DFT results

| formula | symmetry | case | theory | remark | result | experiment |
|---|---|---|---|---|---|---|
| Ta2WSi6 | C222 | - | rev-vdW-DF2 | doubtful: it includes the strain energy of another functional's geometry | ΔH_f -0.36 eV per atom | - |
| W2IrCu | Cmmm | - | HSE | - | theoretical energy gap 0.00 eV | - |
| CS14 | R-3m | at p = 3 GPa | vdW-DF-cx | - | theoretical E_g (direct) 2.027 eV | - |
| TaPtZn2 | P4mm | - | GGA-PBEsol | - | lowest zone-center optical phonon frequency (negative if imaginary) 105.0 cm^-1; phonon contribution to the basal-plane electrical resistivity at 300 K 21.26 μΩ·cm; c-axis ρ_e-ph at 300 K 20.25 μΩ·cm; λ_e-ph 0.400; mean free path of electrons at 300 K 11.25 nm | - |
| CaPb2F6 | Immm | - | SevenNet-0 (machine-learned potential) | - | incompressibility 64 GPa | - |
| P2S3 | Pnma | - | r2SCAN+D4 | doubtful: it includes the strain energy of another functional's geometry | ΔH_f -0.09 eV per atom | P2S3 (phase not stated): formation enthalpy = -19.2 kcal/mol (298 K) |
| V2Sn | I4/mmm | - | PET-OMAD-S (machine-learned potential) | - | ΔH_f -0.08 eV per atom | - |
| CaZn3O4 | R-3m | - | GGA-PBEsol | - | static relative permittivity 25.4 | - |
| In3AlAs2Sb2 | P3m1 | +1% uniaxial strain along [0001] | MS2 | - | theoretical energy gap 0.00 eV | - |
| SrCdAsI | R-3m | ε_biax = +1% in the (0001) plane | rVV10 | - | ΔE vs. the undeformed cell 1.302 meV/atom; average in-plane normal stress (+ tensile, − compressive) 0.620 GPa | - |
| NbAg3 | P4/nmm | - | r2SCAN+SOC | - | atomic volume 17.7 A^3/atom | - |
| Cd2STe | Pmn21 | at p = 2 GPa | PET-OMAD-S (machine-learned potential) | without LO-TO splitting | top zone-centre optical mode 286 cm^-1 | - |
| HfNb2Si2C5 | R3m | - | r²SCAN | - | DOS within ~0.2 eV of E_F 0.347 states/eV per atom | - |
| Y4Au3Li | P4/mmm | - | HSEsol | - | theoretical energy gap 0.00 eV | - |
| Sn2Cd3SSe4 | R3m | at the lattice parameters of Sn2Ge3SSe4 | r²SCAN | doubtful: it relaxed to a cell whose proportions differ from the given one's by over 8%; without LO-TO splitting | top zone-centre optical mode 208 cm^-1 | - |
| Cd3BeS3Te | P3m1 | - | r²SCAN | - | mass per unit volume 4.761 g/cm³; ⟨d_NN⟩ 2.422 angstrom; lattice parameter a 4.092 angstrom; cell length c 13.71 angstrom; average Be-site bond length (4 nearest neighbors) 2.341 angstrom | - |
| La5TiAl2C2 | I4/mmm | - | PET-MAD-S 1.6 (machine-learned potential) | - | elastic Debye temperature θ_D 302.3 K | - |
| Ag2Sb | Fm-3m | at the lattice parameters of Rh2Sb | HSE | - | theoretical energy gap 0.00 eV | - |
| Cs2SeI4 | I4/mmm | ε_biax = -3% in the (001) plane | TM | - | theoretical energy gap 1.60 eV | - |
| NbTi2Se6 | R-3 | - | rVV10 | - | ΔH_f -0.97 eV per atom | - |
| TlNaCu2Se2 | P-3m1 | - | TASK | - | m_h* (harmonic average over directions) 0.468 mₑ | - |
| RuB2-type OsB2 | - | ε_biax = -1% in the (001) plane | r²SCAN | - | λ_e-ph 0.452; mean free path of electrons at 300 K 7.615 nm | unstrained OsB2 (orthorhombic, Pmmn): electron–phonon coupling constant = 0.41 (ceramic, by McMillan's formula, heat capacity and Tc) |
| Ta2AgGa5 | P4/mmm | - | BEEF-vdW | - | DOS within ~0.2 eV of E_F 0.478 states/eV per atom | - |
| Ca2PtH4 | I4/mmm | - | HSE | - | ΔH_f -0.68 eV per atom | - |
| Be3HgTe4 | P-43m | ε_biax = -3% in the (110) plane | r²SCAN | without LO-TO splitting | top zone-centre optical mode 500 cm^-1 | - |
| YScV2O8 | I-4 | under biaxial strain of +1.5% in the (001) plane, other dimensions fixed | r²SCAN | - | lowest zone-center optical phonon frequency (negative if imaginary) 146.8 cm^-1; mean high-frequency relative permittivity 5.021; mean long-wavelength refractive index 2.241; birefringence n_∥ − n_⊥ relative to the optic axis -0.129 | - |
| ZrTiCu | I4mm | - | LDA | - | ΔH_f -0.11 eV per atom | - |
| RhNiSi2 | P4mm | - | GGA-PBEsol | without LO-TO splitting | top zone-centre optical mode 393 cm^-1 | - |
| MgS | P42/mnm | +2% biaxial strain in the (110) plane | DSH | - | theoretical energy gap 5.27 eV | - |
| Sr2MgAl | P4mm | - | GGA-PBEsol | - | incompressibility 22 GPa | - |
| Mg2Al2Te4Se | P-3m1 | -0.5% uniaxial strain along [1-100] | rVV10 | - | theoretical E_g (direct) 0.679 eV | - |
| Mg2Hf4CN | P-3m1 | at the lattice parameters of Mg2Ti4CN | HSE | - | DOS within ~0.2 eV of E_F 0.422 states/eV per atom | - |